{"compound": "ordered Bi2S1.5Te1.5", "space_group": "P-1, no. 2", "system": "neutral bismuth-on-tellurium antisite (6-fold site), 30-atom cell", "method": "PBE+D3(BJ)", "remark": "doubtful", "net μ_spin per cell [Bohr magnetons]": 0.160, "largest local spin magnetic moment μ_spin [Bohr magnetons]": 0.030}
{"compound": "Ga3P2Sb", "space_group": "P3m1", "system": "(11-20) surface, 7.9 Å film", "method": "HSE06", "E_vac − E_CBM [eV]": 3.9}
{"compound": "ordered Sn0.2Si0.3Ge0.5", "space_group": "C2, no. 5", "system": "antimony incorporated on the silicon sublattice (site 1 of 2), 1 in 9", "method": "PBEsol", "unit cell dimension a [Å]": 12.98, "lattice constant b [Å]": 5.800, "c-axis lattice parameter [Å]": 9.175, "average bond length at the dopant site (4 nearest neighbors) [Å]": 2.655, "change in cell volume per atom [%]": 2.909}
{"compound": "SnPtS2Se2", "space_group": "C2/m", "system": "sheet, 1 layer", "method": "PBE+D3(BJ)", "directional harmonic mean hole mass ⟨1/mh*⟩⁻¹ [m0]": 0.383}
{"compound": "TaNb2MoAl12", "space_group": "Pmmm, no. 47", "method": "r2SCAN", "density of electronic states g(E) within roughly 0.4 eV on either side of the Fermi level [states/eV per atom]": 0.230}
{"compound": "ScInO3", "space_group": "R3c", "system": "(11-20) surface, 5.4 Å film", "method": "PBEsol", "IP [eV]": 6.6}
{"compound": "Se", "space_group": "C2, no. 5", "measured": "Se (hexagonal tellurium structure): band gap 1.8 eV (298 K)", "method": "LDA", "calculated energy band gap [eV]": 0.2}
{"compound": "LuScTaNbO8", "space_group": "P2", "method": "r2SCAN", "directional harmonic mean hole mass ⟨1/mh*⟩⁻¹ [m0]": 2.086}
{"compound": "Ca4SiBr4", "space_group": "P-43m, no. 215", "method": "LDA", "conduction-band effective mass [m0]": 0.16}
{"compound": "HInO2", "space_group": "Pmn21, no. 31", "system": "(100) facet, 5.0 Å film", "method": "PBE", "IP [eV]": 6.2}
{"compound": "B2 MgAg", "space_group": "Pm-3m, no. 221", "system": "(110) facet, 9.3 Å film", "method": "PET-MAD-S 1.6 (machine-learned potential)", "surface energy per unit area [J/m^2]": 1.0}
{"compound": "SnSSe", "space_group": "P63mc, no. 186", "measured": "SnSSe (alloy, P-3m1): band gap 1.59 eV (nanostructure, diffuse reflectance)", "method": "PBEsol+D3", "calculated energy band gap [eV]": 0.5}
{"compound": "NbNi2In", "space_group": "P4/mmm", "system": "(110) surface, 4.4 Å film", "method": "PBEsol", "workfunction [eV]": 4.3}
{"compound": "ScTaO4", "space_group": "Cmmm, no. 65", "system": "neutral oxygen-site vacancy (next to 1 Sc and 2 Ta), 24-atom cell, from the pure elements", "method": "LAK", "remark": "doubtful: it includes the strain energy of another functional's geometry", "ΔEf [eV]": 6.9}
{"compound": "Mg2TiSnO6", "space_group": "R3", "method": "r2SCAN", "remark": "doubtful: it includes the strain energy of another functional's geometry", "E_form [eV/atom]": -2.8}
{"compound": "MgCoF4", "space_group": "Cmmm, no. 65", "method": "PBEsol", "elastic Debye temperature θD [K]": 482.3}
{"compound": "ordered Zr0.5Ti0.5Ni4As2", "space_group": "Cmmm, no. 65", "method": "LAK", "density of electronic states g(E) within roughly 0.4 eV on either side of the Fermi level [states/eV per atom]": 0.716}
{"compound": "SnPt3S2Se6", "space_group": "P3m1", "system": "As substituting for Se (site 6 of 6), 1 in 24", "method": "r2SCAN", "density of electronic states g(E) within roughly 0.4 eV on either side of the Fermi level [states/eV per atom]": 0.149}
{"compound": "Hf2ZrTi2N5", "space_group": "C2/m", "method": "RPBE", "remark": "doubtful: it includes the strain energy of another functional's geometry", "E_form [eV/atom]": -1.5}
{"compound": "Tl2CdGeTe4", "space_group": "I-42m, no. 121", "system": "(100) facet, 12.5 Å film", "method": "r2SCAN", "E_vac − E_CBM [eV]": 4.5}
{"compound": "C49 TiSi2", "space_group": "Cmcm", "system": "(001) surface, 3.6 Å film", "measured": "TiSi2 (Fddd): work function 4.53 eV (photoemission in ultrahigh vacuum)", "method": "PBEsol", "workfunction [eV]": 4.2}
{"compound": "ordered W0.5Mo0.5", "space_group": "Pmmm, no. 47", "system": "(001) facet, 4.4 Å film", "method": "EAM (force field)", "surface energy per unit area [J/m^2]": 2.4}
{"compound": "diamond-cubic Ge", "space_group": "Fd-3m, no. 227", "measured": "bulk modulus 75.8 GPa", "method": "Tersoff (force field)", "bulk modulus K [GPa]": 76}
{"compound": "BaSrTi2O6", "space_group": "I4mm", "system": "neutral Ti vacancy, 30-atom cell", "method": "PBEsol", "mean outward relaxation of the nearest neighbours around the defect [Å]": 0.111, "largest displacement of a host atom [Å]": 0.208}
{"compound": "VNbC2", "space_group": "R-3m, no. 166", "method": "PBE", "density of electronic states g(E) within roughly 0.2 eV on either side of the Fermi level [states/eV per atom]": 0.442, "⟨vF⟩ [10⁵ m/s]": 4.761}
{"compound": "TiCoSi", "space_group": "Pnma, no. 62", "system": "(001) facet, 6.9 Å film", "method": "PBE", "surface energy per unit area [J/m^2]": 2.7}
{"compound": "Li4H8O4BrCl3", "space_group": "Pm", "method": "SevenNet-0 (machine-learned potential)", "average volume per atom [Å³/atom]": 12}
{"compound": "ordered Ga0.25Al0.75N", "space_group": "P-43m, no. 215", "system": "neutral gallium-site vacancy, 32-atom cell", "measured": "Ga0.25Al0.75N (alloy, P63mc): band gap 5.2 eV (film, doped, 295 K, photoluminescence)", "method": "r2SCAN", "calculated largest energy gap near the Fermi level [eV]": 2.605, "calculated ε(lowest unoccupied) − ε(highest occupied) [eV]": 0.851}
{"compound": "TiMoC", "space_group": "P3m1, no. 156", "system": "neutral interstitial molybdenum, 27-atom cell", "method": "PBE", "largest displacement of a host atom [Å]": 0.305}
{"compound": "Fe2SiP", "space_group": "Pmc21, no. 26", "system": "(010) facet, 5.9 Å film", "method": "PET-MAD-S 1.6 (machine-learned potential)", "surface energy per unit area [J/m^2]": 3.6}
{"compound": "LiH", "space_group": "Fm-3m, no. 225", "system": "(110) facet, 12.6 Å film", "method": "rSCAN", "IP [eV]": 4.5}
{"compound": "fcc Ti", "system": "(111) facet, 14.2 Å film", "method": "vdW-DF-cx", "density of electronic states g(E) within roughly 0.2 eV on either side of the Fermi level [states/eV per atom]": 1.891}